- As<sub>2</sub>S<sub>3</sub> (diarsenic trisulfide) [C2/m]: HSE06@PBE calculated minimum vertical band gap 1.603 eV [observed: As2S3 (phase not stated): smallest direct gap = 2.8 eV (single crystal, absorption)]
- SrCdAsBr [Pmm2]: GGA-PBEsol formation energy per atom -0.9 eV/atom
- InGaN<sub>2</sub> [P3m1], -1.5% isotropic strain within the (11-20) plane: PBE0 calculated minimum vertical band gap 1.902 eV [observed: In0.5Ga0.5N (alloy, wurtzite, P63mc): band gap = 1.75 eV (film, 295 K, optical absorption)]
- Ir<sub>2</sub>GaSn [P-6m2]: GGA-PBEsol mean atomic volume 18 Å3/atom
- Ti5NiBSi2 [Amm2], +2% biaxial strain in the (001) plane: rSCAN mean atomic volume 14 Å3/atom
- PbCd<sub>2</sub>SSe<sub>2</sub> [P-3m1]: GGA-PBE formation energy per atom -0.5 eV/atom
- Fe<sub>2</sub>PtNi<sub>5</sub> [Pmm2]: EAM (force field) bulk modulus 175 GPa
- hexagonal zinc(II) sulfide: SevenNet-0 (machine-learned potential) formation energy per atom -0.8 eV/atom [observed: ZnS (F-43m): formation enthalpy = -206 kJ/mol (298 K, thermochemical tables)]
- ZrTiSn2Se8 [P2/m]: GGA-PBE density of states within about 0.4 eV of the Fermi energy 0.308 states/eV per atom
- PbSnO<sub>3</sub> (lead metastannate) [Pm-3m], lattice parameters set to PbTiO<sub>3</sub> values: HSE calculated band gap E<sub>g</sub> 4.1 eV [observed: unstrained PbSnO3 (Fd-3m): band gap = 2.8 eV (powder, UV-vis diffuse reflectance)]
- NaCl-type lithium hydride: PBEsol0 calculated minimum vertical band gap 3.899 eV
- Cs<sub>2</sub>Ge<sub>2</sub>Cl<sub>3</sub>Br<sub>3</sub> [Cm]: r²SCAN mean atomic volume 34 Å3/atom
- GeSi2C2Sn [P3m1]: r²SCAN density of states within about 0.2 eV of the Fermi energy 0.116 states/eV per atom
- Co3NiSi8 [Cmmm], +0.8% biaxial strain in the (001) plane: GFN1-xTB (tight binding) strain energy 1.141 meV per atom, mean in-plane stress σ<sub>∥</sub> (positive = tensile) 1.436 GPa
- Sc<sub>4</sub>Se<sub>3</sub>Te<sub>3</sub> [C2]: PET-OMAD-S (machine-learned potential) (remark: without LO-TO splitting) highest-frequency Γ mode without LO–TO splitting 246 cm^-1
- MoSeTe, sheet, +2.4% biaxial strain in its plane: HSEsol calculated band gap E<sub>g</sub> 1.6 eV
- LiCaN [Pnma], +2% isotropic strain within the (001) plane: GGA-PBEsol (remark: without LO-TO splitting) highest-frequency Γ mode without LO–TO splitting 602 cm^-1
- L12 ScPd<sub>3</sub>: PET-OMat-S (machine-learned potential) mean atomic volume 16 Å3/atom [observed: volume = 15.79 Å³/atom (diffraction)]
- chalcopyrite silver gallium diselenide: PET-OMAD-S (machine-learned potential) (remark: without LO-TO splitting) highest-frequency Γ mode without LO–TO splitting 234 cm^-1 [observed: highest zone-centre phonon = 254.8 cm⁻¹ (Raman scattering)]
- Mg<sub>14</sub>SnSb [Amm2], +2.4% isotropic strain within the (001) plane: AM05 calculated band gap E<sub>g</sub> 0.0 eV
- InCr<sub>3</sub>O<sub>4</sub>Cl<sub>4</sub>, 2D form, biaxially strained in plane by +1.5%: GGA-PBE magnetic moment per atom 0.8 μB/atom
- B1-MoN [Fm-3m]: LDA (remark: doubtful: it includes the strain energy of another functional's geometry) relative total energy (P63/mmc phase taken as zero) 390.9 meV per atom
- La<sub>2</sub>CrO<sub>6</sub> [I-42m], -1.5% isotropic strain within the (001) plane: WC mean atomic volume 15 Å3/atom [observed: unstrained La2CrO6 (C2/c): volume = 14.26 Å³/atom (diffraction)]
- HfZrGe2O8 [I-4m2]: GGA-PBEsol harmonic average of the effective mass of holes over crystal directions 2.329 mₑ, modulus of rigidity (Hill average) 88.13 GPa, Young's modulus E in the Hill approximation 232.1 GPa, c<sub>11</sub> 370.6 GPa, c<sub>12</sub> 81.48 GPa
- hcp Au [P63/mmc]: PET-OMat-S (machine-learned potential) bulk modulus 132 GPa [observed: Au (Fm-3m): bulk modulus = 173.2 GPa (300 K)]
- Al2NAs [Pmn21], -1% uniaxial strain along [100]: GGA-PBE density of states within about 0.2 eV of the Fermi energy 0.093 states/eV per atom
- In2SeS [R3m]: GW (G₀W₀@PBE) calculated minimum vertical band gap 1.171 eV
- Ga<sub>6</sub>P<sub>5</sub>As [P3m1], +6.75% [0001]/[1-100] shear strain: PET-MAD-S 1.6 (machine-learned potential) strain energy 12.06 meV per atom, shear stress 2.772 GPa
- GaIn<sub>2</sub>SbAs<sub>2</sub> [I-4m2]: GGA-PBE lowest optical-branch frequency at the BZ center (negative for an imaginary mode) 40.15 cm^-1
- Ge<sub>3</sub>SiO<sub>8</sub> [P2/m], -0.8% strain applied along the [001] axis: GGA-PBE distance from germanium to the furthest atom in its first coordination sphere 1.952 Å, ⟨ε<sub>⊥</sub>⟩ 0.243 %
- HfZrO<sub>4</sub> (hafnium zirconate) [Pc], -2.4% isotropic strain within the (001) plane: HSE06@PBE calculated band gap E<sub>g</sub> 6.1 eV
- BiSb3SeTe5 [R3m]: MACE-MPA-0+D3(BJ) (machine-learned potential) bulk modulus 37 GPa